Simulation summary

We ran PBE0 on GdRh [Pm-3m] and found that its formation energy is -0.92 eV per atom. As measured, GdRh (Pm-3m) has a formation enthalpy of -140 kJ/mol (give or take 0.022, by direct synthesis calorimetry). When zinc blende aluminium phosphide [F4̄3m] is calculated with rVV10, the formation energy is -0.68 eV per atom. Experimentally, it has a formation enthalpy of -164.4 kJ/mol (zincblende, 298.15 K). When AlVTe2O8 [P21/c] is calculated with revPBE (remark: it relaxed far from the starting structure), the formation energy is -1.67 eV per atom. We ran optB86b-vdW on ZnTe [F-43m] and found that its formation energy is -0.41 eV per atom. As measured, it has a formation enthalpy of -119 kJ/mol (at 298 K). We ran HSEsol on zinc blende cuprous bromide and found that its formation energy is -0.49 eV per atom. Experiment gives it a formation enthalpy of -25.1 kcal/mol (sphalerite, 298 K). When potassium metasilicate [P2₁/c] is calculated with r2SCAN0, the formation energy is -2.56 eV per atom. Experimentally, K2SiO3 (orthorhombic) has a formation enthalpy of -1542 kJ/mol, or -2.664 eV/atom. We ran HSE06 on tetragonal spinel LiZnNbO4 [P4322] and found that its formation energy is -2.35 eV per atom. When rock salt rubidium iodide [Fm3̄m] is calculated with optB88-vdW, the formation energy is -1.59 eV per atom. Measurements on it find a formation enthalpy of -328 kJ/mol, or -1.7 eV/atom (298 K).